Task: estimate the DFT (PBE) result for BCr₄Os₂ [No. 227].
Answer: atomic volume 12.2 Å³/atom

Task: estimate the DFT (PBE) result for MoTa [No. 65] (+0.75% biaxial strain in the (100) plane).
Answer: atomic volume 17.1 Å³/atom

Q: What does r2SCAN meta-GGA give for CGeSn₂ [No. 8]?
A: The atomic volume is 21.8 Å³/atom.

Task: estimate the GFN1-xTB (tight binding) result for ordered Si₀.₅Sn₀.₅ [No. 51].
Answer: atomic volume 26.9 Å³/atom

Task: estimate the DFT (PBEsol) result for GaSb [No. 71].
Answer: atomic volume 22.7 Å³/atom

Task: estimate the DFT-LDA result for C₃Nb₂Ta [No. 71] (-2% biaxial strain in the (001) plane).
Answer: atomic volume 10.5 Å³/atom

Experiment gives PbZrO3 (Pbam) a volume of 14.27 Å³/atom (100 K, diffraction).
Task: estimate the PET-MAD-S 1.6 (machine-learned potential) result for cubic PbZrO3 [Pm-3m].
Answer: atomic volume 14.4 Å³/atom

Experiment gives SrMg2Sb2 (P-3m1) a volume of 29.96 Å³/atom (diffraction).
Q: What does DFT (PBEsol) give for SrMg2Sb2 [P-3m1]?
A: The atomic volume is 29.7 Å³/atom.

Q: What does MACE-MPA-0 (machine-learned potential) give for FOV [No. 148]?
A: The atomic volume is 11.1 Å³/atom.

Task: estimate the PET-OMat-S (machine-learned potential) result for ordered PbS₀.₅Se₀.₅ [No. 156].
Answer: atomic volume 35.2 Å³/atom

Q: What does DFT (PBEsol) give for CrMoN₄W₂ [No. 164] (+1.5% uniaxial strain along [11-20]) (remark: doubtful)?
A: The atomic volume is 9.6 Å³/atom.

As measured, unstrained O2Ti (P42/mnm) has a volume of 10.41 Å³/atom (diffraction).
Q: What does GFN1-xTB (tight binding) give for rutile O₂Ti [No. 136] (-1% uniaxial strain along [100])?
A: The atomic volume is 9.2 Å³/atom.

Q: What does DFT (PBEsol) give for L12 AlFe₃ (no spin)?
A: The atomic volume is 10.9 Å³/atom.

Task: estimate the GFN1-xTB (tight binding) result for W3ReS2Se6 [Pm] (remark: doubtful: it relaxed to a cell whose proportions differ from the given one's by over 8%).
Answer: atomic volume 18.4 Å³/atom

Experimentally, unstrained Ni2P2O7 (P21/c) has a volume of 10.71 Å³/atom (diffraction).
Q: What does DFT (PBEsol) give for sigma-Ni2P2O7 [P21/c] (+2% biaxial strain in the (001) plane) (remark: not the ground state)?
A: The atomic volume is 10.4 Å³/atom.

Task: estimate the PET-OMat-S (machine-learned potential) result for ordered Mg₀.₅Zn₀.₅O [No. 115] (-1.5% biaxial strain in the (001) plane).
Answer: atomic volume 12.2 Å³/atom

Task: estimate the DFT (PBE) result for HfO₈Ti₂Zr [No. 6].
Answer: atomic volume 11.1 Å³/atom

When unstrained O2Si (P3121) is measured, the volume is 12.58 Å³/atom (diffraction).
Task: estimate the optB88-vdW result for O₂Si [No. 33] (+0.8% uniaxial strain along [001]).
Answer: atomic volume 13.2 Å³/atom

Q: What does DFT (PBE) give for Hg2PF [R3m] (at 4.5 GPa)?
A: The atomic volume is 19.0 Å³/atom.

Q: What does r2SCAN meta-GGA give for AlNi₂ [No. 164] (+1.5% uniaxial strain along [11-20])?
A: The atomic volume is 11.2 Å³/atom.

Q: What does r2SCAN meta-GGA give for BiGeSbTe₄ [No. 12] (-1% biaxial strain in the (010) plane)?
A: The atomic volume is 30.4 Å³/atom.

Measurements on unstrained GaLiO2 (Pna21) find a volume of 10.75 Å³/atom (diffraction).
Q: What does DFT (PBE) give for GaLiO₂ [No. 33] (-0.5% biaxial strain in the (010) plane)?
A: The atomic volume is 11.1 Å³/atom.

Q: What does PET-OMat-S (machine-learned potential) give for HIV [No. 194]?
A: The atomic volume is 23.4 Å³/atom.

Q: What does PET-MAD-S 1.6 (machine-learned potential) give for AsGa₃NP [No. 8] (+1% biaxial strain in the (001) plane)?
A: The atomic volume is 17.8 Å³/atom.